Task: estimate the PBE0 result for Pt₃PdTi₄Ge₄ (P4̄3m).
Answer: calculated Eg 2.09 eV

Q: What does DFT (PBE) give for AlMoC2 (R-3m) (at 9 GPa)?
A: The calculated Eg is 0.00 eV.

Task: estimate the hybrid DFT (HSE06) result for TiHfScNaO₆ (F4̄3m).
Answer: calculated Eg 2.45 eV

Task: estimate the HSEsol result for Ga₂Th (I4₁/amd) (-0.8% biaxial strain parallel to (001)).
Answer: calculated Eg 0.00 eV
Measurements on unstrained Ga2Th (Cc type, tetragonal, I41/amd) find a band gap of 0 eV (a metal, no gap).

Q: What does PBE+D3(BJ) give for CsPb2Cl5 (I4/mcm) (at 3 GPa)?
A: The calculated Eg is 3.64 eV.
When CsPb2Cl5 (I4/mcm) at ambient pressure is measured, the optical gap is 4.46 eV (powder, diffuse reflectance onset).

Q: What does DFT (PBEsol) give for Pb₂KSbF₂ (P6̄m2) (under 2 GPa)?
A: The calculated Eg is 0.00 eV.

Q: What does HSE06@PBE give for Ga3Al2As2Sb3 (Imm2)?
A: The calculated Eg is 0.97 eV.

Task: estimate the DFT (PBEsol) result for hexagonal La₂O₃ (P3̄m1) (-3% (0001) biaxial strain, out-of-plane dimension fixed).
Answer: calculated Eg 3.70 eV
Measurements on unstrained La2O3 (P-3m1) find a band gap of 5.4 eV (single crystal, optical absorption edge).

Q: What does WC give for AlGa₃Sb₂As₂ (P3m1)?
A: The calculated Eg is 0.00 eV.

Q: What does DFT (r2SCAN) give for CsCl-type TaRu?
A: The calculated Eg is 0.00 eV.

Q: What does rSCAN give for WNi (P4/mmm) (shear strain of +1.2% between the [100] and [001] directions)?
A: The calculated Eg is 0.00 eV.

Q: What does HSEsol give for a freestanding sheet of BiSBr (-1.5% in-plane biaxial strain) (remark: doubtful: the k-points may have missed a band edge, or a crossing of bands)?
A: The calculated Eg is 2.48 eV.

Q: What does HSE06@PBE give for AlInO₃ (I4/mcm) (in the YAlO₃ lattice)?
A: The calculated Eg is 1.68 eV.

Task: estimate the DFT (PBEsol) result for Zn₂PH (P6̄m2).
Answer: calculated Eg 0.00 eV

Task: estimate the GW (G0W0 from PBE) result for InScN₂ (Pmn2₁).
Answer: calculated Eg 2.29 eV

Q: What does HSE06@PBE give for KBr (Fm3̄m) (in the KCl lattice)?
A: The calculated Eg is 5.83 eV.
When unstrained KBr (Fm-3m) is measured, the band gap is 7.4 eV.

Q: What does HSE06@PBE give for InGaAlN3 (Imm2) (+3.6% biaxial strain in the (001) plane, other dimensions held)?
A: The calculated Eg is 1.94 eV.

Task: estimate the DFT (r2SCAN) result for TaPF (Cmmm).
Answer: calculated Eg 0.00 eV

Task: estimate the r2SCAN+D3(BJ) result for 3R β-In₂Se₃ (in the Sb₂Se₃ lattice).
Answer: calculated Eg 0.17 eV
Measurements on unstrained In2Se3 (β, R-3m) find a band gap of 1.42 eV (single crystal, extrapolated to 0 K, assuming intrinsic conduction, electrical conductivity).

Q: What does DFT (PBE) give for Sn₂CdCa (Amm2)?
A: The calculated Eg is 0.00 eV.

Task: estimate the DFT (PBEsol) result for SiGe (Pmma) (-2.4% uniaxial strain along [001], other dimensions held).
Answer: calculated Eg 0.25 eV
In the lab, Si0.5Ge0.5 (alloy, amorphous) shows an optical gap of 1.45 eV (film, hydrogenated a-Si,Ge:H, about 50 at.% Ge, glow discharge, Tauc plot).

Task: estimate the DFT (PBEsol) result for YSc5N6 (Pmmm) (-1% biaxial strain in the (001) plane).
Answer: calculated Eg 0.00 eV

Task: estimate the hybrid DFT (HSE06) result for GaAuSeTe (Cc) (remark: doubtful: the gap is so narrow that the bands may be crossed or inverted).
Answer: calculated Eg 0.10 eV

Task: estimate the LDA (VWN) result for HgSnS2 (R3m).
Answer: calculated Eg 0.56 eV

Task: estimate the r2SCAN+rVV10 result for tetragonal InAgS₂ (-3% biaxial strain parallel to (110)).
Answer: calculated Eg 0.80 eV
Experiment gives unstrained InAgS2 (chalcopyrite, I-42d) a band gap of 1.9 eV (direct, at unspecified low temperature, electroreflectance).

Q: What does r2SCAN+rVV10 give for GaZn₂Li₂Sb (Pm) (-3.6% biaxial strain parallel to (001))?
A: The calculated Eg is 0.00 eV.

Task: estimate the DFT (PBEsol) result for MgBi2TiO6 (R-3) (+1% biaxial strain in the (0001) plane).
Answer: calculated Eg 2.45 eV

Q: What does DFT (PBEsol) give for Na2Cu2SeTe (P4mm)?
A: The calculated Eg is 0.18 eV.

Task: estimate the HSE06@PBE result for MgCdHg2Te4 (Pmm2) (+0.75% uniaxial strain along [001]).
Answer: calculated Eg 0.97 eV

Q: What does hybrid DFT (HSE06) give for Hf₃SrO₆ (P4/mmm)?
A: The calculated Eg is 0.00 eV.

Q: What does PBE0@PBE give for Al₃PAs₂ (Imm2) ([010] axis strained uniaxially by +2%)?
A: The calculated Eg is 2.66 eV.

Task: estimate the DFT (PBEsol) result for hcp Mg (P6₃/mmc) (-1.5% biaxial strain parallel to (101̄0)).
Answer: calculated Eg 0.00 eV
In experiments on unstrained Mg (P63/mmc), the band gap is 0 eV (a metal, no gap).